Computed values

compound	space group	system	theory	remark	ω_max(Γ) [cm^-1]	experiment
N	P63/mmc	-	HSE06+D3	without LO-TO splitting	2556	N2 (Pa-3): highest zone-centre phonon = 2328 cm⁻¹ (Raman)
N3 Ta4	I4/mmm	+1.6% uniaxial strain along [001]	PET-OMat-S (machine-learned potential)	without LO-TO splitting	584	-
N2 O1 Si2	Cmc21	-1% uniaxial strain along [001]	DFT (PBEsol)	without LO-TO splitting	1059	-
Ba2 O6 Pb1 Ti1	Fm-3m	-	DFT (PBEsol)	without LO-TO splitting	730	-
GaN	R3m	-0.8% biaxial strain in the (0001) plane	DFT (PBEsol)	without LO-TO splitting	710	unstrained GaN (F-43m): highest zone-centre phonon = 552 cm⁻¹
Ag4 Cl2 Cu1 N1	Immm	-	PET-OMat-S (machine-learned potential)	without LO-TO splitting	743	-
Nb3 S5 Te3 Zr1	P3m1	-	r2SCAN+D3(BJ)	without LO-TO splitting	371	-
Fe1 Ge1 K2 Te4	I-42m	+1% uniaxial strain along [001]	SevenNet-l3i5+D3(BJ) (machine-learned potential)	without LO-TO splitting	201	-
Br1 Cl2 Cu2 Hg1 I1	P1	+1.6% biaxial strain in the (001) plane	DFT (PBEsol)	without LO-TO splitting	247	-
Pb4 S1 Se2 Te1	R3m	at 4 GPa	DFT (r2SCAN)	without LO-TO splitting	215	-
Al3 As1 In1 P3	Amm2	-	DFT (PBEsol)	without LO-TO splitting	414	-
MgTiCuZn	F-43m	+3% biaxial strain in the (110) plane, other dimensions held	hybrid DFT (HSE06)	without LO-TO splitting	272	-
NiPtB2	I-4m2	at 4.5 GPa	PET-MAD-S 1.6 (machine-learned potential)	without LO-TO splitting	960	-
As1 In7 P3 Sb3	R3m	-	DFT (r2SCAN)	without LO-TO splitting	313	-
Ga1 N1 Y3	Pm-3m	-	hybrid DFT (HSE06)	without LO-TO splitting	441	-
Cd5SSe4	I-4	-	DFT (r2SCAN)	without LO-TO splitting	262	-
Mg1 Ni3 S4	P-43m	on the lattice of MnNi3S4	MACE-MPA-0 (machine-learned potential)	without LO-TO splitting	419	-
Si1 Ti1 V1	P4/nmm	-2% uniaxial strain along [100]	DFT (r2SCAN)	without LO-TO splitting	413	-
Se1 Zn1	R3m	-	PET-OMat-S (machine-learned potential)	without LO-TO splitting	225	Se1 Zn1 (zinc blende, F-43m): highest zone-centre phonon = 205 cm⁻¹ (powder, 300 K, Raman scattering)
ScZrIn6	P4/mmm	-	DFT (PBEsol)	without LO-TO splitting	189	-
Cd2 Ga2 O5	R3m	-	DFT (PBEsol)	without LO-TO splitting	575	-
Ge4SSeTe2	R3m	-	DFT (PBEsol)	doubtful: it relaxed to a cell whose proportions differ from the given one's by over 8%; without LO-TO splitting	211	-
AsCl2Br	P1	-	r2SCAN+D3(BJ)	without LO-TO splitting	361	-
H1 K1 Rb2 Te1	P4/mmm	+3% uniaxial strain along [100]	DFT (r2SCAN)	without LO-TO splitting	711	-